Computed values

BLYP predicts that VTaO<sub>2</sub>Se<sub>2</sub> in Cmmm (remark: doubtful: it includes the strain energy of another functional's geometry) has an E<sub>form</sub> of -1.48 eV atom⁻¹.
PBE gives TaRuNi<sub>2</sub> in P4/mmm a mass density of 12.54 g cm⁻³, an average nearest-neighbour interatomic distance of 2.628 Å, a lattice constant a of 3.717 Å, a unit-cell parameter c of 3.827 Å and a mean distance between the nickel site and the 12 closest atoms of 2.654 Å.
r2SCAN+SOC gives GeC in P3m1 an average volume per atom of 11.9 A^3/atom.
When PbTiO3 (P4mm) is measured, the volume is 12.62 Å³/atom (298 K, diffraction). AM05 gives cubic PbTiO3 in Pm-3m an average volume per atom of 12.2 A^3/atom.
As measured, C (Fd-3m) has a volume of 5.67 Å³/atom (diffraction). WC gives C in Fd-3m an average volume per atom of 5.6 A^3/atom.
GW (G0W0 from PBE) predicts that Mg<sub>3</sub>S<sub>2</sub>Se in P-3m1 (ε<sub>biax</sub> = +1% in the (11-20) plane) has a theoretical smallest valence-to-conduction band gap at the same k-point of 4.085 eV.
HSE06 gives ordered Mg<sub>0.25</sub>Cd<sub>0.75</sub>F<sub>2</sub> in Immm a theoretical smallest valence-to-conduction band gap at the same k-point of 5.660 eV.
LDA gives PbH4 in Cmcm a density of states N(E) averaged over approximately E<sub>F</sub> ± 0.2 eV of 0.146 states/eV per atom.
PET-MAD-S 1.6 (machine-learned potential) gives Hf<sub>5</sub>Nb<sub>3</sub>C<sub>8</sub> in P4/mmm (ε<sub>biax</sub> = -0.75% in the (100) plane) an average volume per atom of 11.9 A^3/atom.
r2SCAN predicts that Pb2GeGa5 in P3m1 has a density of states N(E) averaged over approximately E<sub>F</sub> ± 0.2 eV of 0.398 states/eV per atom.
PBE predicts that ordered KCl<sub>0.5</sub>Br<sub>0.5</sub> in P4mm has a reciprocal of the direction-averaged inverse hole effective mass of 1.282 m₀.
r2SCAN+D4 gives LaAlO3 in Imma (+1.2% biaxial strain in the (001) plane) a conduction-band effective mass of 0.62 m₀.
Experimentally, Al2S3 (α, P61) has a band gap of 4.1 eV (300 K). PBE+D3(BJ) predicts that Al2S3 in Cc has a theoretical E<sub>g</sub> of 2.88 eV.
PBEsol predicts that ordered AlAs<sub>0.5</sub>Sb<sub>0.5</sub> in P3m1 has a lowest zone-center optical phonon frequency (negative if imaginary) of 51.81 1/cm.
PW91 predicts that TaGa in P4/mmm has an average volume per atom of 16.8 A^3/atom.
PBEsol predicts that W5Mo2 in I4/mmm (+2.4% biaxial strain in the (001) plane) has an average volume per atom of 16.2 A^3/atom.